Task: estimate the B3LYP result for wurtzite CuCl [P63mc, no. 186].
Answer: computed band gap 2.01 eV
Measurements on CuCl (F-43m) find a band gap of 3.4 eV (direct).

Task: estimate the WC result for tetragonal SrHfO3 (remark: doubtful: it includes the strain energy of another functional's geometry).
Answer: energy of formation -3.43 eV per atom
Experiment gives SrHfO3 (monoclinic) a formation enthalpy of -1827 kJ/mol.

Q: What does r2SCAN give for BaPbHf2O6 [P4/mmm, no. 123] (external pressure of 10 GPa)?
A: The volume is 13.5 Å³ per atom.

Q: What does r²SCAN0 give for ScInSiGeO7 [C2, no. 5] (C2 ordering, 100% unlike pairs) (remark: doubtful: it includes the strain energy of another functional's geometry)?
A: The energy relative to the P1 order is 0.760 meV/atom.

Q: What does HSE06@PBE give for LiSrGaP2 [I-4m2]?
A: The computed band gap is 1.36 eV.

Q: What does r²SCANh give for SmSI-type HfNCl (biaxially strained by +1.5% in the (0001) plane, cell otherwise fixed)?
A: The computed band gap is 3.21 eV.
In experiments on unstrained HfNCl (β, R-3m), the band gap is 3.5 eV (indirect, approximate).

Task: estimate the PBEsol result for ordered Hf0.5Zr0.5O2 [C2/m, no. 12].
Answer: energy of formation -3.57 eV per atom

Task: estimate the PBEsol result for PbZrO3 [Cmcm] (+2.4% uniaxial strain along [100]).
Answer: volume 14.1 Å³ per atom
When unstrained PbZrO3 (Pbam) is measured, the volume is 14.27 Å³/atom (100 K, diffraction).

Q: What does r²SCAN+D4 give for ordered Zn3P1.5As0.5 [R-3m, no. 166]?
A: The density of states within about 0.2 eV of the Fermi level is 0.103 states/eV per atom.

Task: estimate the PBE result for Pb6S3SeTe2 [C2/m] (-0.8% uniaxial strain along [100]).
Answer: computed smallest direct gap 0.576 eV

Q: What does PBEsol give for Zr2NbV2Re [C2/m] (-1.5% biaxial strain in the (010) plane)?
A: The computed band gap is 0.00 eV.

Q: What does PBEsol give for Ba2NbTiO6 [P4/mmm]?
A: The lattice constant a is 4.038 Å, the lattice constant c is 8.066 Å, the density is 6.458 g/cm³, the mean distance to the nearest neighbour is 2.174 Å, the shortest distance from Ti to its first shell of neighbours is 2.016 Å and the longest distance from Ti to its first shell of neighbours is 2.019 Å.

Q: What does PBE give for ordered InP0.25As0.75 [P3m1, no. 156] (remark: doubtful)?
A: The elastic constant C44 is 21.09 GPa, the Poisson's ratio (Hill average) is 0.300, the Vickers hardness (empirical estimate) is 3.582 GPa, the longitudinal speed of sound in a polycrystal is 4.010 km/s, the transverse speed of sound in a polycrystal is 2.143 km/s and the elastic Debye temperature is 232.7 K.

Q: What does PBE give for HfCo6Ge6 [P6/mmm] (-2% uniaxial strain along [11-20])?
A: The computed band gap is 0.00 eV.

Task: estimate the LDA result for beta-Ag2Se (biaxially strained by +1.5% in the (001) plane) (remark: doubtful: it relaxed to a cell whose proportions differ from the given one's by over 8%).
Answer: energy relative to the unstrained cell 2.507 meV/atom and mean in-plane stress, positive in tension 1.454 GPa

Q: What does PBEsol give for Fe3NiB4 [Pmn21, no. 31] (biaxially strained by +2.25% in the (100) plane)?
A: The volume is 7.9 Å³ per atom.

Task: estimate the SevenNet-0 (machine-learned potential) result for ZrTaC [R3m, no. 160].
Answer: bulk modulus 194 GPa

Task: estimate the MACE-MPA-0 (machine-learned potential) result for MgCu3O4 [P3m1, no. 156] (remark: without LO-TO splitting).
Answer: top optical phonon 522 cm⁻¹

Task: estimate the PBE result for Al2PSb [R3m].
Answer: volume 25.3 Å³ per atom

Q: What does revPBE give for TiTaNb2Rh4 [Amm2, no. 38]?
A: The computed band gap is 0.00 eV.

Task: estimate the PBE result for Sc2Ni2N3I3 [P-6m2].
Answer: energy of formation 0.02 eV per atom

Q: What does r2SCAN give for BaScInSi2 [Cmmm, no. 65] (biaxially strained by -2.4% in the (001) plane)?
A: The density of states within about 0.2 eV of the Fermi level is 0.508 states/eV per atom.

Q: What does SevenNet-0 (machine-learned potential) give for Ni5Cu3In4 [P3m1, no. 156] (+2% [0001] uniaxial strain)?
A: The energy relative to the unstrained cell is 1.639 meV/atom and the uniaxial stress, positive in tension is 1.767 GPa.

Q: What does GFN1-xTB (tight binding) give for ordered Sn0.25Ge0.75 [R3m, no. 160] (biaxially strained by -0.5% in the (0001) plane)?
A: The volume is 26.0 Å³ per atom.

Task: estimate the r2SCAN result for NaH2Sb3O9 [P-1, no. 2].
Answer: density 4.544 g/cm³, mean distance to the nearest neighbour 1.651 Å, lattice constant a 7.611 Å and lattice constant b 7.893 Å

Task: estimate the PW91 result for Be5Sc [P6/mmm].
Answer: volume 10.4 Å³ per atom

Q: What does PBEsol give for ZrSn3S8 [R-3m] (+3% biaxial strain in the (0001) plane, other dimensions held)?
A: The computed smallest direct gap is 0.593 eV.

Task: estimate the PBEsol result for Sr2BiTaO6 [Pmm2] (at 4 GPa) (remark: doubtful).
Answer: hole mass (harmonic mean over directions) 1.168 m_e

Q: What does PET-MAD-S 1.6 (machine-learned potential) give for TiNbSi2 [Immm] (-3.6% uniaxial strain along [010])?
A: The volume is 14.8 Å³ per atom.

Q: What does MACE-MPA-0 (machine-learned potential) give for GeO2 [C2]?
A: The energy of formation is -1.76 eV per atom.
In the lab, GeO2 (phase not stated) shows a formation enthalpy of -129.2 kcal/mol (298 K, apparently amorphous form, calorimetry).

Q: What does PBEsol give for PdCo [P-3m1, no. 164]?
A: The density is 10.82 g/cm³, the mean distance to the nearest neighbour is 2.490 Å, the lattice constant a is 2.641 Å, the lattice constant c is 8.400 Å and the mean distance from the Co site to its 12 nearest neighbours is 2.566 Å.

Task: estimate the EAM (force field) result for ZrCu [R-3m, no. 166].
Answer: volume 16.8 Å³ per atom